{"formula": "Ca2LaO6As", "sg": "#36", "case": "spin-unpolarized", "xc": "DFT (r2SCAN)", "density ρ [g/cc]": 4.40, "E_coh [eV per atom]": 5.68}
{"formula": "Ru2NbAl", "sg": "Fm-3m", "xc": "DFT (r2SCAN)", "density ρ [g/cc]": 9.18, "energy relative to the most stable decomposition products [meV/atom]": -185, "E_coh [eV per atom]": 6.40, "total DOS at the Fermi energy [per eV per atom]": 0.04}
{"formula": "Ga2Hf5C3", "sg": "#166", "xc": "DFT (r2SCAN)", "B0 [GPa]": 161}
{"formula": "Ni4Ge3Si (011)", "sg": "#11", "case": "spin-unpolarized", "xc": "DFT (r2SCAN)", "workfunction [eV]": 4.7}
{"formula": "Zn2TeS", "sg": "#115", "xc": "hybrid DFT (HSE06)", "calculated lowest direct bandgap [eV]": 1.93}
{"formula": "Sc4C2Br5", "sg": "#12", "xc": "r2SCAN+rVV10", "ΔEf [eV per atom]": -1.5}
{"formula": "defect chalcopyrite cadmium indium telluride (100)", "xc": "DFT (r2SCAN)", "γ_surf [J/m²]": 0.4}
{"formula": "In2Ag3Ca", "sg": "#191", "xc": "DFT (r2SCAN)", "cell volume per atom [Å³/atom]": 22}
{"formula": "TiSi2O6", "sg": "#5", "xc": "HSEsol", "ΔEf [eV per atom]": -3.0}
{"formula": "YKSiS4", "sg": "#4", "xc": "PBEsol ΔSCF, scaled to measurement", "estimated energy of the first Ce³⁺ 4f–5d absorption band [eV]": 2.90}
{"formula": "AuCu4Gd", "sg": "#216", "xc": "DFT (r2SCAN)", "cell volume per atom [Å³/atom]": 15}
{"formula": "AlZn5La2", "sg": "#63", "xc": "DFT (r2SCAN)", "cell volume per atom [Å³/atom]": 21}